orthorhombic sodium tetrafluoroborate / HSE06@PBE / calculated band gap 10.3 eV
Hf1 S4 Sn1 (No. 115) / SCAN (remark: doubtful: it includes the strain energy of another functional's geometry) / formation energy per atom -0.9 eV per atom
Al1 As2 B1 (No. 160), uniaxially strained by +3.6% along [1-100] / PET-MAD-S 1.6 (machine-learned potential) / E(ε) − E(0) 10.26 meV atom⁻¹ / axial stress under uniaxial loading (tensile positive) 4.873 GPa
WC-type vanadium nitride / DFT-r2SCAN / volume 8 Å³/atom; vs measured: VN (Fm-3m): volume = 8.82 Å³/atom (293 K, diffraction)
ScInAl2O6 (R3), -3% uniaxial strain along [0001] / WC / hole effective mass m_h* harmonically averaged over directions 0.933 m0
Li3As (Pm-3m) / DFT (LDA) / calculated band gap 0.0 eV
C2 Ir1 Mn2 (No. 63) / DFT-PBE / a-axis lattice constant 2.726 angstrom / lattice parameter b 10.26 angstrom / c 14.97 angstrom
ordered In0.5Ga0.5Sb (No. 156) / DFT (LDA) / lowest optical-branch frequency at the BZ center (negative for an imaginary mode) 32.19 cm⁻¹
molybdenum monocarbide (No. 194) / DFT-PBE (remark: doubtful: the average over energy may be far from the value at the Fermi level itself, and can even change the other way) / D(E) averaged from about 0.4 eV below to about 0.4 eV above E_F 0.365 states/eV per atom
S4 Se2 Sn3 (No. 2) / PET-OMAD-S+D3(BJ) (machine-learned potential) / volume 22 Å³/atom
Pd1 Pt1 S4, two-dimensional (2D) nanosheet, under an in-plane biaxial strain of -1.5% / rev-vdW-DF2 / E_vac − E_CBM 5.0 eV
K4SrSe2F2 (P4/mmm), -1.2% uniaxial strain along [001] / SevenNet-l3i5+D3(BJ) (machine-learned potential) / E(ε) − E(0) 0.167 meV atom⁻¹ / axial stress under uniaxial loading (tensile positive) -0.109 GPa
Lu2 Nb1 O8 V1 (No. 82) / SevenNet-0 (machine-learned potential) / C44 37.77 GPa / Poisson's ratio (Voigt–Reuss–Hill average) 0.387 / isotropic aggregate V_P 5.143 km s⁻¹ / transverse wave speed c_T in a polycrystalline solid 2.212 km s⁻¹ / Debye temperature (elastic) 326.1 K
Hf2Zr2SnS10 (P-3m1) / r2SCAN+rVV10 / hole effective mass m_h* harmonically averaged over directions 0.710 m0
ordered AlP0.5As0.5 (No. 156), +1.5% strain along the [11-20] axis, no transverse cell relaxation / PET-OMat-S (machine-learned potential) / E(ε) − E(0) 2.117 meV atom⁻¹ / axial stress under uniaxial loading (tensile positive) 2.012 GPa
Bi1 Na1 Pt1 Rh1 (No. 216) / MACE-MPA-0 (machine-learned potential) / C11 92.28 GPa / C12 99.77 GPa / C44 50.55 GPa
CsRbHfF6 (P3m1) / GW (G₀W₀@PBE) / calculated band gap 10.7 eV
MgCo6Sn6 (P6/mmm) / PET-OMat-S (machine-learned potential) (remark: without LO-TO splitting) / highest-frequency Γ mode without LO–TO splitting 269 cm⁻¹
InHgB2C2 (P-3m1) / rVV10 / ρ 7.527 g cm⁻³ / average nearest-neighbor distance ⟨d_NN⟩ 2.032 angstrom / a-axis lattice constant 2.829 angstrom / c 11.49 angstrom / average distance from the In site to its 12 nearest neighbors 2.994 angstrom
Ni2 Sn1 (No. 194) / DFT-r2SCAN / D(E) averaged from about 0.2 eV below to about 0.2 eV above E_F 0.591 states/eV per atom
TaNb5C6 (P-6), +2% biaxial strain in the (0001) plane / DFT-r2SCAN / D(E) averaged from about 0.4 eV below to about 0.4 eV above E_F 0.490 states/eV per atom / E(ε) − E(0) 10.43 meV atom⁻¹ / average in-plane stress (tensile positive) 7.045 GPa
C2 Si1 Zr1 (No. 156) / DFT-r2SCAN / volume 13 Å³/atom
ordered Sn0.5Ge0.5Se0.875Te0.125 (No. 6), +3% strain along the [100] axis, no transverse cell relaxation / HSE06@PBE / calculated band gap 1.2 eV
ordered Mg0.25Zn0.75O (No. 9), -3% (001) biaxial strain, out-of-plane dimension fixed / GLLB-SC / hole effective mass m_h* harmonically averaged over directions 1.099 m0